First-principles data

alpha-vanadium pentoxide (#59), -1.5% isotropic strain within the (100) plane by r2SCAN -> a 3.583 Å, unit-cell edge length b 11.41 Å, c-axis length 4.209 Å, calculated density 3.509 g/cm^3, average nearest-neighbor distance 1.698 Å, distance from oxygen to the closest atom in its first coordination shell 1.590 Å [lab value: V2O5 (Pmmn): a = 11.493, b = 3.562, c = 4.369 Å (powder X-ray diffraction, on the paper's own axes); unstrained V2O5 (Pmmn): density = 3.357 g/cm³]
ZrHf3Si4 (#25), at 12 GPa by PBE -> a 3.822 Å, unit-cell edge length b 7.599 Å, c-axis length 4.467 Å, calculated density 9.459 g/cm^3, average nearest-neighbor distance 2.692 Å, distance from silicon to the closest atom in its first coordination shell 2.689 Å
tetragonal PbTiO3 (P4mm), +3% biaxial strain in the (001) plane by SCAN -> average volume per atom 12.8 Å3/atom [lab value: unstrained PbTiO3 (P4mm): volume = 12.63 Å³/atom (diffraction)]
AgMnO2 (#194) by PET-OMat-S (machine-learned potential) (remark: not the ground state) -> average volume per atom 13.0 Å3/atom